Formula	Space group	Case	Functional	Remark	Result	experiment
monoclinic YScIn$_{2}$N$_{4}$	#12	-	PBE	-	V/N 13.1 Å³/atom	-
monoclinic ScGaInN$_{3}$	#6	-	RPBE	doubtful: it includes the strain energy of another functional's geometry	mixing energy relative to Sc$_{2}$InN$_{3}$ and Ga$_{2}$InN$_{3}$ in the P21/m structure 57.12 meV/atom	-
antiperovskite Sr3PbO	Pm-3m	-	r2SCAN	-	V/N 27.8 Å³/atom	volume = 27.32 Å³/atom (diffraction)
monoclinic Hf$_{3}$ZrS$_{4}$Te$_{4}$	#8	-	MACE-MPA-0 (machine-learned potential)	doubtful: it includes the strain energy of another functional's geometry	enthalpy of formation -1.19 eV per atom	-
BiTeI	P3m1	-	PBE+D4	-	V/N 37.0 Å³/atom	-
rhombohedral Ti$_{3}$SnO$_{8}$	#148	-	LAK	doubtful: it includes the strain energy of another functional's geometry	mixing energy relative to SnO$_{2}$ and TiO$_{2}$ in the Pa$\bar{3}$ structure 5.717 meV/atom	-
alpha-Co	#194	-	LDA	-	electronic DOS in a window of about ±0.4 eV centered on the Fermi energy 0.907 states/eV per atom; spin polarization around the Fermi energy -59.46 %; highest spin magnetic moment among all atomic sites 1.625 Bohr magnetons	ordered moment = 1.71 μB (powder, for Co)
BaPtZnGa	R3m	(11-20) surface, 4.4 Å film	LDA	-	workfunction 2.32 eV	-
RuNi	P4/mmm	(110) surface, 7.3 Å film	PBEsol	-	workfunction 5.08 eV	-
Si3Ge3N8	Cc	C substituting for N (site 4 of 8), 1 in 16	PBEsol+D3	doubtful	calculated largest eigenvalue gap in the neighborhood of the Fermi level 2.363 eV	-
rhombohedral MgPb	#166	(11$\bar{2}$0) facet, 7.1 Å thick film	PBEsol	-	workfunction 3.57 eV	-
NaZnSb	P4/nmm	-	WC	-	electronic DOS in a window of about ±0.2 eV centered on the Fermi energy 0.077 states/eV per atom	-
monoclinic ZrTiSiGe	#11	-	PBEsol	-	V/N 16.5 Å³/atom	-
cubic Li$_{2}$PdAl	#216	neutral Li-on-Pd antisite defect, 32-atom supercell	WC	doubtful	electronic DOS in a window of about ±0.4 eV centered on the Fermi energy 0.364 states/eV per atom	-
zinc blende GaN	-	neutral N interstitial, 32-atom simulation cell, Ga-rich chemical potentials	AM05	doubtful: it includes the strain energy of another functional's geometry	formation energy E$_{f}$ 6.06 eV	-
K2CdSiSe4	I-4	-	PBE	-	calculated largest eigenvalue gap in the neighborhood of the Fermi level 1.966 eV; calculated HOMO-LUMO gap 1.966 eV	-
orthorhombic MgZn$_{2}$O$_{3}$	#36	O-site N (next to 2 Mg and 2 Zn), 16.7% N substitution	PBE	-	total spin moment per cell 1 Bohr magnetons; highest spin magnetic moment among all atomic sites 0.209 Bohr magnetons	-
NaLiH2	P4/mmm	-	PBE+D3(BJ)	-	ε(0) 56.0	-
InGaBi2	P42/nmc	(001) surface, 19.7 Å film	PW91	doubtful	electronic DOS in a window of about ±0.2 eV centered on the Fermi energy 0.332 states/eV per atom	-
cubic PtHg$_{4}$	#229	Hg-site Mg, 12.5% Mg substitution	PBE	-	electronic DOS in a window of about ±0.4 eV centered on the Fermi energy 0.213 states/eV per atom	-
Ti$_{3}$Pb	-	film, in (0001) orientation,, t ≈ 10 Å, outermost Pb atoms replaced with Al	WC	-	magnetic moment 0.25 μB per atom	-
GeAs3	Im-3m	-	r2SCAN	doubtful	electronic DOS in a window of about ±0.4 eV centered on the Fermi energy 0.362 states/eV per atom	-
monoclinic VSn$_{2}$PtS$_{8}$	#3	2D sheet, layer count 1	PBE+D3(BJ)	doubtful: the cell's symmetry or starting geometry may have kept it from a lower structure	enthalpy of formation -0.46 eV per atom	-
monoclinic ordered InP$_{0.5}$As$_{0.5}$	#6	neutral As-on-In antisite defect (site 6 of 6), 24-atom supercell	MS2	-	calculated HOMO-LUMO gap 0.000 eV	-